Mg3SSeTe in P3m1 was studied in PET-OMat-S (machine-learned potential), where its volume equals 27.9 Å³/atom.
GaYN2 in P3m1 was studied in DFT (PBE), where its volume equals 15.1 Å³/atom.
Within DFT (PBEsol), SnSb2O6 in No. 146 (ordered, space group R3, 35% unlike pairs) is found to have a volume of 16.0 Å³/atom.
Within PET-OMat-S (machine-learned potential), AgCuS2 in No. 14 (-0.75% isotropic strain within the (001) plane) (remark: doubtful: it relaxed to a cell whose proportions differ from the given one's by over 8%) is found to have a volume of 18.6 Å³/atom.
ordered Ba0.5Sr0.5NbO3 in No. 123 (-0.75% isotropic strain within the (001) plane) was studied in MACE-MPA-0 (machine-learned potential), where its volume equals 13.8 Å³/atom.
Within SevenNet-0 (machine-learned potential), O3-NaCoO2 in R-3m is found to have a volume of 9.6 Å³/atom.
ordered ScIn0.5Al0.5O3 in No. 187 was studied in SCAN, where its volume equals 11.7 Å³/atom.
Within PET-MAD-S 1.6 (machine-learned potential), dinickel germanide in No. 194 is found to have a volume of 11.5 Å³/atom.
ordered Sb2Se1.5Te1.5 in No. 6 (-3% [100] uniaxial strain) was studied in DFT-LDA, where its volume equals 29.4 Å³/atom.
Within LAK, Ga3Al2InN6 in P31m is found to have a volume of 11.9 Å³/atom.
Heusler TiNi2In was studied in vdW-DF-C09, where its volume equals 13.9 Å³/atom.
Within DFT (PBE), Mn6BP in C2 is found to have a volume of 10.3 Å³/atom.
Within revPBE, rhombohedral barium titanate (+2% isotropic strain within the (0001) plane) is found to have a volume of 14.4 Å³/atom. Experimentally, unstrained BaTiO3 (R3m) has a volume of 12.83 Å³/atom (diffraction).
Within DFT (PBEsol), ScBN2 in No. 164 is found to have a volume of 8.2 Å³/atom.
Li4CaB2O6 in No. 58 (+1.5% isotropic strain within the (100) plane) was studied in PET-MAD-S 1.6 (machine-learned potential), where its volume equals 10.0 Å³/atom.
Li2HfMoO6 in No. 146 (-1.6% isotropic strain within the (0001) plane) was studied in revPBE, where its volume equals 11.7 Å³/atom.